Computed values

* hexagonal gadolinium(III) oxide (space group P-3m1, no. 164), -3% strain applied along the [1-100] axis: SevenNet-0 (machine-learned potential) lowest optical phonon at the zone centre (negative if imaginary) 92.74 cm⁻¹
* orthorhombic InBAsP (space group Pmm2, no. 25): PBE volume 19.4 Å³/atom
* strontium dicarbide-II: PBEsol theoretical band gap 2.00 eV
* CuBr (space group Pa-3): PBEsol (remark: without LO-TO splitting) top optical phonon 195 cm-1; vs lab value: CuBr (F-43m): highest zone-centre phonon 135 cm⁻¹ (77 K, inelastic neutron scattering)
* zinc-blende Si0.5Ge0.5 (space group F-43m, no. 216): PET-OMat-S (machine-learned potential) (remark: without LO-TO splitting) top optical phonon 398 cm-1; vs lab value: Si0.5Ge0.5 (diamond-type random alloy, Fd-3m): highest zone-centre phonon 490 cm⁻¹ (film, 300 K, Raman scattering)
* orthorhombic CoPt2Si6 (space group Immm, no. 71): r²SCAN density of states within about 0.2 eV of the Fermi level 0.153 states/eV per atom
* κ-aluminium oxide, under +4.5% shear between [001] and [010]: PBE mean distance to the nearest neighbour 1.813 Å, shortest distance from O to its first shell of neighbours 1.756 Å, longest distance from O to its first shell of neighbours 2.390 Å
* monoclinic Ni5Te8 (space group C2/m, no. 12), with the lattice vectors of Ni5Se8: PBE mean distance to the nearest neighbour 2.463 Å, mean distance from the Te site to its first shell of neighbours 2.490 Å
* cubic ZrPtSi (space group F-43m, no. 216), -1.5% biaxial strain in (001), no Poisson relaxation: PBE lowest optical phonon at the zone centre (negative if imaginary) 216.9 cm⁻¹
* orthorhombic ZnTiO2Cl2 (space group Pmm2, no. 25): vdW-DF-cx volume 16.8 Å³/atom
* tetragonal HfO2 (hafnium dioxide) (space group P4_2/nmc, no. 137), (110) biaxial strain, ε = +2%: r²SCAN energy relative to the unstrained cell 10.31 meV/atom, mean in-plane stress, positive in tension 7.990 GPa
* tetragonal PbTi2SnS6 (space group P4/mmm, no. 123): PBE density 4.732 g/cm³, mean distance to the nearest neighbour 2.572 Å, lattice constant a 4.759 Å, lattice constant c 9.513 Å, mean distance from the S site to its 2 nearest neighbours 2.379 Å
* rhombohedral ZnGeN2 (zinc germanium nitride) (space group R-3m, no. 166), (10-10) biaxial strain, ε = +1%: PBEsol (remark: without LO-TO splitting) top optical phonon 615 cm-1; vs lab value: unstrained ZnGeN2 (Pna21): highest zone-centre phonon 785.9 cm⁻¹ (single crystal, polarized micro-Raman)
* trigonal Y2InN3 (space group P-3m1, no. 164), with the lattice vectors of Sc2InN3: PBEsol (remark: without LO-TO splitting) top optical phonon 673 cm-1
* tetragonal Ba3O2Se (space group I4/mmm, no. 139): SevenNet-0 (machine-learned potential) (remark: without LO-TO splitting) top optical phonon 291 cm-1
* hcp Cu (space group P63/mmc), +0.8% biaxial strain in the (0001) plane: MEAM (force field) volume 11.9 Å³/atom; vs lab value: unstrained Cu (Fm-3m): volume 11.50 Å³/atom (diffraction)
* rhombohedral ordered Zn3P1.5As0.5 (space group R-3m, no. 166): PBEsol lattice constant a 8.086 Å, lattice constant c 9.688 Å, density 5.087 g/cm³, mean distance to the nearest neighbour 2.440 Å
* tetragonal SrYGaO4 (space group I4mm, no. 107), P = 12 GPa: LDA (remark: doubtful: the k-points may have missed a band edge, or a crossing of bands) hole mass (harmonic mean over directions) 1.789 m_e
* orthorhombic CsTlIF2 (space group Imm2, no. 44): PBE energy of formation -1.78 eV/atom
* monoclinic CuBiBr2I2 (space group P2/m, no. 10), P = 1.5 GPa: PBE+D3(BJ) (remark: doubtful) hole mass (harmonic mean over directions) 0.896 m_e
* β-silicon nitride, P = 8 GPa: PET-MAD-S 1.6 (machine-learned potential) volume 10.1 Å³/atom; vs lab value: Si3N4 (P63/m) at ambient pressure: volume 10.39 Å³/atom (200 K, diffraction)
* trigonal SnPtS4 (space group P3m1, no. 156): r²SCAN+D3(BJ) energy of formation -0.55 eV/atom
* MnFe2Sn (space group P4/mmm): SevenNet-l3i5 (machine-learned potential) (remark: doubtful: it relaxed to a cell whose proportions differ from the given one's by over 8%) bulk modulus 140 GPa
* monoclinic Ta6CN5 (space group P2/m, no. 10), P = 6 GPa: PBEsol lattice constant a 5.334 Å, lattice constant b 3.098 Å, lattice constant c 7.538 Å, density 15.56 g/cm³, mean distance to the nearest neighbour 2.163 Å, shortest distance from N to its first shell of neighbours 2.167 Å